[MACE-MPA-0 (machine-learned potential)] MnFeIr6Al4 (No. 12): volume per atom = 13.8 Å^3/atom
[GGA-PBEsol] Mg2SnSiN4 (No. 121): volume per atom = 12.1 Å^3/atom
[r²SCAN] Nb4SiC2Sb (No. 187): volume per atom = 14.9 Å^3/atom
[HSE] CdZnGeO4 (Pmc21) (remark: doubtful: it relaxed to a cell whose proportions differ from the given one's by over 8%): volume per atom = 12.7 Å^3/atom
[r²SCAN] Ba2LaTaO6 (No. 14): volume per atom = 16.2 Å^3/atom
[r2SCAN+D3(BJ)] SrCaRuH6 (No. 216): volume per atom = 11.0 Å^3/atom
[r²SCAN] BaTaNbO6 (No. 8): volume per atom = 15.7 Å^3/atom
[PET-MAD-S 1.6 (machine-learned potential)] InAl2PSb2 (No. 8): volume per atom = 28.0 Å^3/atom
[HSE06+D3(BJ)] W2SeS2Te (P1): volume per atom = 19.0 Å^3/atom
[r2SCAN+rVV10] Y2AlInI8 (No. 2): volume per atom = 41.4 Å^3/atom
[vdW-DF3-opt1] Sc2AgGa3 (Pmm2), at 8 GPa: volume per atom = 16.3 Å^3/atom
[HSE] L12 NbRh3: volume per atom = 14.2 Å^3/atom [experiment: volume 14.43 Å³/atom (diffraction)]